Simulation summary

B2 NiAl in Pm-3m; PET-OMAD-S (machine-learned potential); shear modulus (VRH average) 61.54 GPa; E_Hill 163.1 GPa; relative energy E_rel vs. the CuPt-type polymorph -231.8 meV/atom; ν_VRH 0.325; longitudinal sound velocity vl (polycrystalline) 6.262 km s⁻¹; isotropic aggregate VS 3.186 km s⁻¹; vs experiment: shear modulus = 71.5 GPa (B2, 298 K), Young's modulus = 193 GPa (polycrystal, 295 K), Poisson's ratio = 0.318 (ultrasonic pulse-echo)
Ru in Fm-3m, cubic; SevenNet-0 (machine-learned potential); shear modulus (VRH average) 13.24 GPa; E_Hill 39.08 GPa; stiffness matrix element C11 294.7 GPa; stiffness matrix element C12 262.1 GPa; stiffness matrix element C44 11.50 GPa; ν_VRH 0.476; vs experiment: Ru (P63/mmc): shear modulus = 191.1 GPa (single crystal, Hill average of measured single-crystal constants); Ru (hcp, P63/mmc): Young's modulus = 413.8 GPa, Poisson's ratio = 0.25 (298 K, annealed)
CsRbCl2 in P4/mmm, tetragonal; PET-MAD-S 1.6 (machine-learned potential); shear modulus (VRH average) 10.04 GPa; E_Hill 25.41 GPa; stiffness matrix element C11 40.37 GPa; stiffness matrix element C12 7.95 GPa; stiffness matrix element C13 6.38 GPa; stiffness matrix element C33 40.36 GPa
MgZnHf2O6 in R3, rhombohedral; PBEsol; shear modulus (VRH average) 61.60 GPa; E_Hill 163.9 GPa; stiffness matrix element C11 296.1 GPa; stiffness matrix element C12 150.9 GPa; stiffness matrix element C13 90.87 GPa
α-cristobalite SiO2; AM05; shear modulus (VRH average) 43.28 GPa; E_Hill 75.19 GPa; stiffness matrix element C11 69.00 GPa; stiffness matrix element C12 2.89 GPa; stiffness matrix element C13 -2.46 GPa; stiffness matrix element C33 48.44 GPa; vs experiment: shear modulus = 39.1 GPa (single crystal, Brillouin scattering), Young's modulus = 65.2 GPa (single crystal, Brillouin scattering), C11 = 59.4 GPa (Brillouin scattering), C12 = 3.8 GPa (Brillouin scattering), C13 = -4.4 GPa (Brillouin scattering), C33 = 42.4 GPa (Brillouin scattering)
SnGe2S3 in Cm, monoclinic; PBEsol (remark: doubtful: it relaxed to a cell whose proportions differ from the given one's by over 8%); shear modulus (VRH average) 24.12 GPa; E_Hill 60.91 GPa; ν_VRH 0.263; longitudinal sound velocity vl (polycrystalline) 4.026 km s⁻¹; isotropic aggregate VS 2.284 km s⁻¹
LiAu3 in Pm-3m, cubic; RPBE; shear modulus (VRH average) 22.01 GPa; E_Hill 60.95 GPa; stiffness matrix element C11 103.3 GPa; stiffness matrix element C12 80.11 GPa; stiffness matrix element C44 33.79 GPa; ν_VRH 0.384
Cd2SeTe in P-4m2, tetragonal; BLYP; shear modulus (VRH average) 13.58 GPa; E_Hill 36.09 GPa; ΔE relative to P3m1 -7.94 meV/atom; ν_VRH 0.329; longitudinal sound velocity vl (polycrystalline) 3.225 km s⁻¹
In2GaSb3 in Cc, monoclinic; PBE; shear modulus (VRH average) 21.37 GPa; E_Hill 54.15 GPa; ν_VRH 0.267; empirically predicted hardness HV 3.227 GPa; longitudinal sound velocity vl (polycrystalline) 3.559 km s⁻¹; isotropic aggregate VS 2.007 km s⁻¹
TiTaSi in Pnma, orthorhombic; MACE-MPA-0 (machine-learned potential); shear modulus (VRH average) 95.13 GPa; E_Hill 241.8 GPa; ν_VRH 0.271; longitudinal sound velocity vl (polycrystalline) 5.859 km s⁻¹; isotropic aggregate VS 3.284 km s⁻¹; Debye temperature from elastic constants 430.8 K
zinc-blende GaSb in F-43m; PBEsol; shear modulus (VRH average) 30.84 GPa; E_Hill 76.83 GPa; stiffness matrix element C11 79.51 GPa; stiffness matrix element C12 35.72 GPa; stiffness matrix element C44 38.81 GPa; ν_VRH 0.245; vs experiment: shear modulus = 34.2 GPa (isotropic average of measured elastic constants), Young's modulus = 88 GPa (zincblende, isotropic polycrystal average), C11 = 88.42 GPa (zincblende, 298 K), C12 = 40.4 GPa (single crystal, 298 K, adiabatic), C44 = 42.8 GPa (single crystal, 302 K), Poisson's ratio = 0.31 (zincblende)
LiGePO5 in Pnma, orthorhombic; CHGNet 0.3.0 (machine-learned potential); shear modulus (VRH average) 54.76 GPa; E_Hill 138.9 GPa; ν_VRH 0.269; longitudinal sound velocity vl (polycrystalline) 6.698 km s⁻¹; isotropic aggregate VS 3.768 km s⁻¹; Debye temperature from elastic constants 574.5 K
AlYO3 in P3m1; SevenNet-l3i5 (machine-learned potential) (remark: doubtful: the cell is unstable against strain in DFT); shear modulus (VRH average) 40.52 GPa; E_Hill 104.7 GPa; stiffness matrix element C11 248.1 GPa; stiffness matrix element C12 114.3 GPa; stiffness matrix element C13 49.73 GPa; stiffness matrix element C33 59.46 GPa
LuHf2NbO8 in Cmm2, orthorhombic; MACE-MPA-0 (machine-learned potential); shear modulus (VRH average) 89.34 GPa; E_Hill 231.5 GPa; ν_VRH 0.296; longitudinal sound velocity vl (polycrystalline) 6.175 km s⁻¹; isotropic aggregate VS 3.326 km s⁻¹; Debye temperature from elastic constants 471.3 K
MgHg2ZnTe4 in Pmm2, orthorhombic; MACE-MPA-0 (machine-learned potential); shear modulus (VRH average) 14.68 GPa; E_Hill 38.83 GPa; ν_VRH 0.323; longitudinal sound velocity vl (polycrystalline) 3.055 km s⁻¹; isotropic aggregate VS 1.563 km s⁻¹; Debye temperature from elastic constants 160.0 K
CsCl-type ScCd, under 1 GPa; CHGNet 0.3.0 (machine-learned potential); shear modulus (VRH average) 7.46 GPa; E_Hill 21.34 GPa; stiffness matrix element C11 52.02 GPa; stiffness matrix element C12 49.54 GPa; stiffness matrix element C44 19.34 GPa; ν_VRH 0.429